Calculated properties

Zr8CoNi5Pd3Pb8 (space group R3m)
functional: PBEsol
shear modulus: 57 GPa
Young's modulus: 149 GPa

orthorhombic TiRu3B2 (space group Pmmn)
functional: r2SCAN
E_f: -0.49 eV atom⁻¹

trigonal Cs7Sc4VS12(10-10) surface (space group P3m1)
functional: r2SCAN
surface formation energy: 0.25 J/m2

NaNbO3 (space group Fd-3m)
functional: r2SCAN
bulk modulus B: 113 GPa
experimental value: NaNbO3 (Pbcm): bulk modulus = 157.5 GPa (298 K)

monoclinic HfP2Se7 (space group C2/m)
functional: r2SCAN+rVV10
E_f: -0.51 eV atom⁻¹

T2-MgAl2C2 (space group P-3m1), (01-11) surface
functional: r2SCAN
surface formation energy: 1.60 J/m2

Th3Mo2Os5 (space group R-3m)
functional: r2SCAN
density: 15.89 g/cm³
energy above the convex hull of competing phases: 44 meV per atom
cohesion energy: 7.14 eV atom⁻¹
total density of states (TDOS) at E_F: 0.93 per eV per atom

tetragonal V3Cr5Ag2 (space group P4mm)
functional: r2SCAN
E_f: 0.13 eV atom⁻¹

triclinic SrPbSb2O8 (space group P-1)
functional: r2SCAN
bulk modulus B: 147 GPa

B6Se (space group R-3m)
functional: HSE06
computed minimum direct band gap: 2.14 eV

tetragonal ditungsten boride (space group I4/mcm)
functional: r2SCAN
shear modulus: 168.4 GPa
Young's modulus: 435 GPa

ScGeBO5 (space group Cmme)
functional: r2SCAN
E_f: -2.57 eV atom⁻¹

monoclinic IrCuSi2 (space group C2/m)
functional: r2SCAN
E_f: -0.39 eV atom⁻¹

hexagonal CoCu (space group P-6m2)
functional: r2SCAN
E_f: 0.13 eV atom⁻¹

CuRuO5 (space group P2/m)
functional: r2SCAN+rVV10
magnetization M: 0.00 μB/atom

tetragonal Mo3Ge2 (space group I-42m), ISPIN = 1
functional: r2SCAN
density: 9.26 g/cm³
cohesion energy: 4.98 eV atom⁻¹
total density of states (TDOS) at E_F: 0.417 per eV per atom

rhombohedral La4Ti2ReO12 (space group R-3)
functional: HSE06
computed minimum direct band gap: 2.56 eV
density: 7.24 g/cm³
energy above the convex hull of competing phases: 57 meV per atom

trigonal PbRu2O6 (space group P-31m)
functional: HSE06
magnetization M: 0.00 μB/atom

tetragonal copper(I) vanadate (space group I-42m)
functional: r2SCAN
computed VBM–CBM gap: 0.43 eV
experimental value: optical gap = 1.17 eV (roughly, at an unstated temperature, by diffuse reflectance, on a powder)

trigonal Ti6Ge (space group P31m)
functional: r2SCAN
remark: the magnetic order is undecided
magnetization M: 0.09 μB/atom

Cu5AlSi (space group P21/m)
functional: r2SCAN
density: 7.40 g/cm³
cohesion energy: 4.07 eV atom⁻¹
total density of states (TDOS) at E_F: 0.245 per eV per atom

monoclinic bismuth ferrite (space group Cc)
functional: r2SCAN
energy above the convex hull of competing phases: 97 meV per atom

triclinic Ti2WO7 (space group P-1), ISPIN = 1
functional: r2SCAN+rVV10
density: 6.00 g/cm³
cohesion energy: 6.76 eV atom⁻¹

triclinic CsGa3Te8Cl12 (space group P1)
functional: r2SCAN+rVV10
magnetization M: 0.00 μB/atom

NbCoB (space group Cmcm)
functional: r2SCAN
largest local moment: 1.49 μB
magnetisation μ_0M: 0.45 T
absolute value of the spin polarization at E_F: 53 %
energy of the lowest non-ferromagnetic order relative to the ferromagnetic state: 11 meV per magnetic atom

orthorhombic Ag2CuF6 (space group Pnnn)
functional: HSE06
computed VBM–CBM gap: 0.44 eV

rhombohedral NaMgScWO6 (space group R3)
functional: r2SCAN
average volume per atom: 11.3 A^3/atom

Li2BiIO5 (space group P1)
functional: r2SCAN
average volume per atom: 13.2 A^3/atom

monoclinic Al2B5 (space group C2/m)
functional: r2SCAN
average volume per atom: 8.8 A^3/atom

orthorhombic La2PNSe4 (space group Cmme)
functional: r2SCAN+rVV10
density: 5.66 g/cm³
energy above the convex hull of competing phases: 317 meV per atom
cohesion energy: 4.76 eV atom⁻¹
total density of states (TDOS) at E_F: 0.28 per eV per atom

monoclinic Bi2Ga4O8(O2) (space group P21/c)
functional: r2SCAN+rVV10
E_f: -1.74 eV atom⁻¹

KCu2O2 (space group Cmcm)
functional: r2SCAN+U
bulk modulus B: 65 GPa